DFT results

With DFT-r2SCAN, we obtain for BaMgMnS3 [Cmcm] a bulk modulus B of 50 GPa.
With DFT-r2SCAN, we obtain for cubic InAu2Mg [Fm-3m, #225] a bulk modulus B of 98 GPa.
Calculations on AgAsTeO6 [P-31c] with DFT-r2SCAN yield a bulk modulus B of 92 GPa.
Calculations on rhombohedral Bi2SbTe [R-3m, #166] with r2SCAN+rVV10 yield a bulk modulus B of 57 GPa.
With DFT-r2SCAN, we obtain for orthorhombic RuMoNb3 [Cmcm, #63] a bulk modulus B of 227 GPa.
Calculations on monoclinic Mo2NbTa6 [C2/m, #12] with DFT-r2SCAN yield a bulk modulus B of 211 GPa.
With r2SCAN+rVV10, we obtain for triclinic OsC6N4H8Cl4 [P-1, #2] a bulk modulus B of 16 GPa.
With r2SCAN+rVV10, we obtain for orthorhombic niobium(IV) sulfide (NbS2) [Cmcm, #63] a bulk modulus B of 51 GPa. When NbS2 (3-layer polytype, R3m) is measured, the bulk modulus is 57 GPa (powder X-ray diffraction in a diamond anvil cell to 14 GPa).